Calculated properties

Ga6PAs5 (space group No. 146) by PBEsol -> strong-absorption onset (α = 10 μm⁻¹) 1.987 eV, 589 nm reflectivity 39.83 %, optical constant n at 589 nm 4.322, extinction coefficient κ (λ = 589 nm) 0.639, optical constant n at 193 nm 1.103, extinction coefficient κ (λ = 193 nm) 2.644
Sr2MgCl6 (space group C2/m) by DD-r2SCANH -> strong-absorption onset (α = 10 μm⁻¹) 8.461 eV, 589 nm reflectivity 6.370 %, optical constant n at 589 nm 1.675, extinction coefficient κ (λ = 589 nm) 0.000, optical constant n at 193 nm 1.858, extinction coefficient κ (λ = 193 nm) 0.000
4H-SnS2 (space group No. 186) by r2SCAN+D3(BJ) -> strong-absorption onset (α = 10 μm⁻¹) 2.752 eV, 589 nm reflectivity 25.53 %, optical constant n at 589 nm 3.042, extinction coefficient κ (λ = 589 nm) 0.025, optical constant n at 193 nm 2.499, extinction coefficient κ (λ = 193 nm) 2.378 [lab value: SnS2 (P-3m1): refractive index = 2.16 (along c)]
chalcopyrite AgAlSe2 (space group I-42d), +0.8% uniaxial strain along [110] by r2SCAN0 -> strong-absorption onset (α = 10 μm⁻¹) 4.523 eV, 589 nm reflectivity 16.39 %, optical constant n at 589 nm 2.360, extinction coefficient κ (λ = 589 nm) 0.000, optical constant n at 193 nm 2.688, extinction coefficient κ (λ = 193 nm) 1.310 [lab value: unstrained AgAlSe2 (chalcopyrite, I-42d): refractive index = 2.47]
MgZnGa2Al2O8 (space group Imm2), -0.5% biaxial strain in the (001) plane by PBE0 -> strong-absorption onset (α = 10 μm⁻¹) 6.909 eV, 589 nm reflectivity 6.961 %, optical constant n at 589 nm 1.717, extinction coefficient κ (λ = 589 nm) 0.000, optical constant n at 193 nm 1.993, extinction coefficient κ (λ = 193 nm) 0.082
PbSnO3 (space group No. 148) by r2SCAN+rVV10 -> strong-absorption onset (α = 10 μm⁻¹) 3.549 eV, 589 nm reflectivity 14.93 %, optical constant n at 589 nm 2.260, extinction coefficient κ (λ = 589 nm) 0.000, optical constant n at 193 nm 1.732, extinction coefficient κ (λ = 193 nm) 1.211
6H-SiC by B3PW91 -> strong-absorption onset (α = 10 μm⁻¹) 5.888 eV, 589 nm reflectivity 18.26 %, optical constant n at 589 nm 2.492, extinction coefficient κ (λ = 589 nm) 0.000, optical constant n at 193 nm 3.501, extinction coefficient κ (λ = 193 nm) 0.283 [lab value: refractive index = 2.67 (α, 6H)]
Ba2Sc2O5 (space group C2/m) by RS-DDH -> strong-absorption onset (α = 10 μm⁻¹) 6.498 eV, 589 nm reflectivity 9.554 %, optical constant n at 589 nm 1.895, extinction coefficient κ (λ = 589 nm) 0.000, optical constant n at 193 nm 2.485, extinction coefficient κ (λ = 193 nm) 0.116
ordered AuIn0.25Ga0.25Al0.5S2 (space group No. 38) by M06-HF -> strong-absorption onset (α = 10 μm⁻¹) 6.729 eV, 589 nm reflectivity 12.25 %, optical constant n at 589 nm 2.077, extinction coefficient κ (λ = 589 nm) 0.000, optical constant n at 193 nm 2.529, extinction coefficient κ (λ = 193 nm) 0.009
O (space group No. 136), 6 GPa by r2SCAN+D3(BJ) -> strong-absorption onset (α = 10 μm⁻¹) 5.947 eV, 589 nm reflectivity 4.770 %, optical constant n at 589 nm 1.559, extinction coefficient κ (λ = 589 nm) 0.000, optical constant n at 193 nm 1.915, extinction coefficient κ (λ = 193 nm) 0.620 [lab value: O2 (solid) at ambient pressure: refractive index = 1.25 (4 K)]
CrSi2 (space group No. 70), +2.25% shear, axes [010] and [100] by HSE06 -> strong-absorption onset (α = 10 μm⁻¹) 1.429 eV, 589 nm reflectivity 41.73 %, optical constant n at 589 nm 4.465, extinction coefficient κ (λ = 589 nm) 0.885, optical constant n at 193 nm 3.278, extinction coefficient κ (λ = 193 nm) 3.533 [lab value: CrSi2 (P6222): refractive index = 5.3 (film, optical constants measured by Bost and Mahan)]
Pb3SeTe2 (space group I4/mmm) by LDA -> strong-absorption onset (α = 10 μm⁻¹) 1.172 eV, 589 nm reflectivity 70.15 %, optical constant n at 589 nm 5.271, extinction coefficient κ (λ = 589 nm) 5.595, optical constant n at 193 nm 1.347, extinction coefficient κ (λ = 193 nm) 1.557
FrLiHgS2 (space group No. 119) by r2SCAN0 -> strong-absorption onset (α = 10 μm⁻¹) 3.735 eV, 589 nm reflectivity 14.74 %, optical constant n at 589 nm 2.247, extinction coefficient κ (λ = 589 nm) 0.000, optical constant n at 193 nm 2.390, extinction coefficient κ (λ = 193 nm) 0.599
SrGe3Te4 (space group No. 6) by r2SCAN -> strong-absorption onset (α = 10 μm⁻¹) 1.156 eV, 589 nm reflectivity 46.45 %, optical constant n at 589 nm 4.083, extinction coefficient κ (λ = 589 nm) 2.159, optical constant n at 193 nm 1.134, extinction coefficient κ (λ = 193 nm) 1.945
N (space group No. 20), 1 GPa by rev-vdW-DF2 -> strong-absorption onset (α = 10 μm⁻¹) 7.589 eV, 589 nm reflectivity 3.972 %, optical constant n at 589 nm 1.498, extinction coefficient κ (λ = 589 nm) 0.000, optical constant n at 193 nm 1.722, extinction coefficient κ (λ = 193 nm) 0.000 [lab value: N2 (solid) at ambient pressure: refractive index = 1.22 (at 488 nm, 60 K)]
KAlSe2 (space group I4/mcm), -2.4% biaxial strain in the (001) plane by HSE06 -> strong-absorption onset (α = 10 μm⁻¹) 4.696 eV, 589 nm reflectivity 14.55 %, optical constant n at 589 nm 2.233, extinction coefficient κ (λ = 589 nm) 0.000, optical constant n at 193 nm 2.553, extinction coefficient κ (λ = 193 nm) 1.538